First-principles data

Calculations on LuBiS3 (space group Pnma) with r²SCAN yield an energy of formation of -1.29 eV/atom.
Calculations on Lu3Rh2Cd (space group P4/mmm) with r2SCAN+rVV10 yield an energy of formation of -0.79 eV/atom.
Calculations on LaCo2 (space group P6/mmm) with r²SCAN yield an energy of formation of 0.01 eV/atom.
With r2SCAN+rVV10, we obtain for lithium thioantimonate (space group Pmn21) an energy of formation of -0.99 eV/atom.
With r²SCAN, we obtain for zinc-blende CdS (space group F-43m) an energy of formation of -0.81 eV/atom. Measurements on it find a formation enthalpy of -147.6 kJ/mol (powder, 298 K, oxide melt drop solution calorimetry).
With r2SCAN+rVV10, we obtain for Zn3N2 (space group Ia-3) an energy of formation of -0.07 eV/atom. In the lab, Zn3N2 (Ia-3) shows a formation enthalpy of -22.2 kJ/mol (cubic D5_3 type, 298 K).
Calculations on VMoO2 (space group R-3m) with r²SCAN yield an energy of formation of -1.51 eV/atom.
With r²SCAN, we obtain for RuAsTe (space group P21/c) an energy of formation of -0.47 eV/atom.